Computed values

Heusler Au2HfIn was studied in r²SCAN, where its bulk modulus B_0 equals 145 GPa.

YF3 (P63cm) was studied in r2SCAN0, where its average volume per atom equals 11 Å^3/atom. Experiment gives YF3 (Pnma) a volume of 11.95 Å³/atom (diffraction).

CoAsP2 (Imm2) was studied in r2SCAN+rVV10, where its density equals 5.39 g/cm^3, its signed distance to the hull of all other phases (positive above) equals 27 meV atom⁻¹, its cohesive energy of the solid equals 4.21 eV atom⁻¹ and its total density of states (TDOS) at E_F equals 0.01 per eV per atom.

BrClEu (Pnma) was studied in r2SCAN+U, with Eu²⁺ and U = 5 eV, where its r2SCAN+U band gap including 4f electrons equals 3.53 eV.

ZnMn2O4 (Imma) was studied in GGA-PBE, where its density equals 5.26 g/cm^3, its signed distance to the hull of all other phases (positive above) equals 77 meV atom⁻¹, its cohesive energy of the solid equals 4.59 eV atom⁻¹ and its total density of states (TDOS) at E_F equals 0.02 per eV per atom. In the lab, ZnMn2O4 (hetaerolite, tetragonal, I41/amd) shows a density of 5.18 g/cm³ (specific gravity of mineral).

Within r²SCAN, Co6H (R-3) is found to have an average volume per atom of 9 Å^3/atom.

HfFeSi (P-62m) was studied in r²SCAN, where its density equals 9.82 g/cm^3, its signed distance to the hull of all other phases (positive above) equals 16 meV atom⁻¹, its cohesive energy of the solid equals 5.90 eV atom⁻¹ and its total density of states (TDOS) at E_F equals 0.36 per eV per atom.

Within r²SCAN, Na3AlF6 (Fm-3m) is found to have a computed band gap of 7.0 eV.

1T-silicon ditelluride (P-3m1) was studied in r2SCAN+rVV10, where its average volume per atom equals 28 Å^3/atom.

Rh3Be4 (R-3m) was studied in r²SCAN, where its magnetic moment per atom equals 0.0 μB per atom.

Cs2KYCl6 (Fm-3m) was studied in HSE, where its computed band gap equals 6.5 eV.

Within r²SCAN, Ba4Cu3O12Re (P3m1) is found to have an enthalpy of formation of -1.9 eV atom⁻¹.